Calculated properties

C15 ZrFe2
functional: revPBE+D3
formation energy per atom: -0.33 eV atom⁻¹
measured: formation enthalpy = -75 kJ/mol (give or take 0.021, at 298 K, from a review of thermodynamic studies)

osbornite (titanium nitride)
functional: r2SCAN0
cell volume per atom: 9.3 Å³ per atom
measured: volume = 9.51 Å³/atom (diffraction)

inverse spinel copper ferrite in Imma
functional: B3LYP
spin magnetic moment of Cu: 0.69 Bohr magnetons
spin magnetic moment of Fe: 3.92 Bohr magnetons

BGSe (BaGa4Se7) in Pc
functional: PBE+D3
unit cell dimension a: 7.646 angstrom
b-axis length: 6.519 angstrom
c-axis length: 14.681 angstrom
unit cell parameter beta: 121.13 deg
measured: a = 7.625, b = 6.511, c = 14.702 Å (X-ray diffraction, on the paper's own axes)

iron orthogermanate (Fe2GeO4) in Fd-3m
functional: vdW-DF3-opt2
magnetization M: 1.14 μ_B/atom

rock-salt tantalum carbide
functional: vdW-DF3-opt2
elastic constant C33: 759 GPa
elastic constant C44: 178 GPa
elastic constant C66: 178 GPa
measured: C44 = 190 GPa (B1, single crystal, neutron data)

rock-salt cobalt(II) oxide
functional: B3LYP
zone-center transverse-optic mode frequency ω_TO: 315 cm-1
measured: zone-centre TO phonon = 349 cm⁻¹ (infrared)

Cs5P5Se12 in P-4
functional: DFT (PBE)
calculated min. direct gap: 1.58 eV
measured: optical gap = 2.17 eV (approximate absorption edge)

ScSI in Pmmn
functional: hybrid DFT (HSE06)
calculated band gap E_g: 2.86 eV

sodium trihydrogen selenite (NaH3Se2O6) in P21/c
functional: rVV10
calculated min. direct gap: 4.02 eV
measured: optical gap = 4.9 eV (single crystal, 298 K, approximate value, optical absorption edge)

orthorhombic silicon disulfide
functional: BLYP
remark: it relaxed far from the starting structure
formation energy per atom: -0.70 eV atom⁻¹
measured: formation enthalpy = -250 kJ/mol, or -0.88 eV/atom (298 K, thermochemical tables)

Sm2O3 in C2/m, on the r2SCAN structure
functional: CAM-B3LYP
remark: 4f levels left out
calculated band gap E_g: 8.47 eV
measured: Sm2O3 (B-form, C2/m): optical gap = 5.04 eV (film, 298 K, UV absorption edge)

pyrite-type nickel disulfide in Pa-3
functional: B3LYP
calculated band gap E_g: 2.31 eV
measured: band gap = 0.27 eV

1T-vanadium diselenide
functional: PBE+U
isotropic modulus of rigidity: 7.42 GPa
isotropic Young's modulus: 18.7 GPa
ν (polycrystalline): 0.260

AgAuTe4 in P2/c
functional: AM05
isotropic modulus of rigidity: 21.7 GPa
isotropic Young's modulus: 53.4 GPa
ν (polycrystalline): 0.233
elastic constant C11: 62.3 GPa
elastic constant C12: 24.8 GPa
elastic constant C13: 20.0 GPa

Zn2MoO4(SeO3) in P21
functional: r2SCAN+D4
unit cell dimension a: 5.141 angstrom
b-axis length: 8.220 angstrom
c-axis length: 7.175 angstrom
unit cell parameter beta: 98.44 deg

hcp ruthenium
functional: DFT (PBEsol)
unit cell dimension a: 2.691 angstrom
c-axis length: 4.248 angstrom
measured: a = 2.706, c = 4.282 Å (hcp, 293 K)

Fe2MnGa in Fm-3m
functional: revPBE+D3
remark: in its own antiferromagnetic order
magnetization M: 0.00 μ_B/atom

Cs2Cd3Te4 in Ibam
functional: RPBE
unit cell dimension a: 7.089 angstrom
b-axis length: 13.719 angstrom
c-axis length: 16.375 angstrom
measured: a = 6.667, b = 13.01, c = 15.39 Å (diffraction, on the paper's own axes)

LaCu2 in P6/mmm
functional: DFT (PBEsol)
formation energy per atom: -0.16 eV atom⁻¹

CsCl-type LaAg in Pm-3m
functional: DFT (r2SCAN)
formation energy per atom: -0.26 eV atom⁻¹

Ba4Ge3S9Cl2 in P63
functional: PBE+D3
formation energy per atom: -1.48 eV atom⁻¹

Heusler Ni2TiIn
functional: DFT (PBEsol)
unit cell dimension a: 6.037 angstrom
measured: a = 6.099 Å (Cu2MnAl type)

iseite (Mn2Mo3O8)
functional: vdW-DF3-opt2
spin magnetic moment of Mn: 3.85 Bohr magnetons
spin magnetic moment of Mo: 0.01 Bohr magnetons
measured: ordered moment = 4.2 μB (for Mn, 2 K, neutron powder diffraction)

mullite-type Bi2Fe4O9
functional: hybrid DFT (HSE06)
remark: in its own antiferromagnetic order
magnetization M: 0.00 μ_B/atom

Cr in Im-3m
functional: MS2
remark: in its own antiferromagnetic order
magnetization M: 0.00 μ_B/atom

TlAsSe2 in P21/c
functional: PBE0
remark: it relaxed far from the starting structure
unit cell dimension a: 6.461 angstrom
b-axis length: 24.163 angstrom
c-axis length: 12.956 angstrom
unit cell parameter beta: 103.77 deg

K3Mo10O30 in C2/m
functional: revTPSS
magnetization M: 0.00 μ_B/atom

Tl3AsS4 fangite
functional: vdW-DF3-opt2
unit cell dimension a: 8.888 angstrom
b-axis length: 10.805 angstrom
c-axis length: 9.118 angstrom
measured: a = 8.894, b = 10.855, c = 9.079 Å (diffraction, on the paper's own axes)

cubic scandium oxide
functional: revPBE+D3
high-frequency dielectric constant: 4.58
measured: electronic permittivity = 4 (from n squared)

lithium triniobate (LiNb3O8) in P21/c
functional: DFT (r2SCAN)
energy required to separate the solid into free neutral atoms: 6.50 eV atom⁻¹

Ga4SnS7 in Pc, single point on the r2SCAN geometry
functional: r2SCAN with independent particles and HSE06's gap, where absorption reaches 1 per μm
remark: by direct transitions alone, 0.35 eV above the indirect gap
calculated E_g (optical): 3.59 eV
measured: band gap = 3.1 eV (monoclinic)